Computed values

Formula, Space group, System, Functional, Remark, Ionisation energy [eV], measured
MgZnSe₂, P6₃mc, "(101̄0) facet, 7.1 Å thick film", vdW-DF-cx, -, 5.99, -
Zn₂SSe, R3m, "(112̄0) facet, 5.8 Å thick film", PBE, -, 5.76, -
Zr₂Se₃S, Cm, "2D form, 1L", revTPSS, -, 5.76, -
As₂S₃ (arsenic trisulfide), -, "neutral sulfur vacancy defect (VS) (site 1 of 6) in a sheet, calculated in a cell of 20 atoms", vdW-DF-cx, -, 5.56, -
GaAlP₂, R3m, "(112̄0) facet, 3.9 Å thick film", RPBE, -, 5.68, -
In₂SeS, R3m, "2D form, 1L", r2SCAN+rVV10, doubtful, 6.58, -
KY₂AgO₄, C2/m, "(010) facet, 3.4 Å thick film", PBE, -, 3.77, -
alpha-alumina, -, "(0001) facet, 6.6 Å thick film", PBEsol, -, 6.90, -
Cd₂PI, P3m1, "(112̄0) facet, 10.9 Å thick film", PBE0@PBE, -, 5.80, -
SnBiInTe₄, R3m, "2D form, 1L", LDA, doubtful, 4.98, -
alpha-quartz silica, -, "(0001) facet, 9.1 Å thick film", WC, -, 8.38, SiO2 (amorphous): ionisation energy 9.4 eV
Ga₄SeS₃, Cm, "2D form, 1L", PBE0@PBE, doubtful, 7.01, -
chalcopyrite zinc tin phosphide, -, "(110) facet, 6.0 Å thick film", PBE, -, 5.08, ZnSnP2 (I-42d): ionisation energy 5.2 eV
Tl2O, R-3m, "sheet, 3 layers", LDA, -, 5.04, -
Ta₂O₅ (tantalum pentoxide), Cmmm, "(100) facet, 9.7 Å thick film", HSE06@PBE, -, 7.34, -
As₂Sb₂SeTe₂S₃, -, 2D form, revPBE, doubtful, 5.15, -
diamond-cubic germanium, Fd3̄m, "(111) facet, H-capped slab of thickness 13.3 Å", PBE, -, 4.47, -
monoclinic hafnium oxide, P2₁/c, "(001) facet, 10.3 Å thick film", PBE, -, 7.11, -
rutile TiO2, P42/mnm, "(110) surface, 9.7 Å film", r²SCAN, -, 7.78, ionisation energy 8 eV ((110) face)
HgPSe₃, C2/c, "2D form, 2L", PBE+D3(BJ), -, 5.68, -
CdZnSe₂, R3m, "(112̄0) facet, 4.1 Å thick film", PBEsol, -, 5.78, -
Li₄AlTaO₆, Amm2, "(010) facet, 15.5 Å thick film", PBE0@PBE, -, 6.77, -
tetragonal zircon bismuth vanadate, -, "(110) facet, 5.2 Å thick film", PW91, -, 7.65, -
Rb2ClI, P4/mmm, "(110) surface, 5.8 Å film", r²SCAN, -, 5.60, -
PbSnO₂, Imma, "2D form, 1L", LDA, -, 4.92, -
HfSSe, P21/m, "sheet, 2 layers", HSE06@PBE, -, 6.31, -
W₂MoS₄Se₂, -, 2D form, revTPSS, doubtful, 5.85, -
ScHO₂, Cmc2₁, "2D form, 1L", rev-vdW-DF2, -, 5.35, -
SnBiSbTe₄, R3m, "2D form, 1L", LAK, doubtful, 4.93, -
wurtzite InAs, P63mc, "(10-10) surface, 7.5 Å film", RPBE, -, 4.90, InAs (F-43m): ionisation energy 5.3 eV (photoemission threshold)
HfSiC₂, R3m, "(112̄0) facet, 9.9 Å thick film", PBE, -, 3.71, -
GaN, -, "(10-10) film, about 14 Å thick, with Al for the outermost Ga", r²SCAN, -, 5.64, -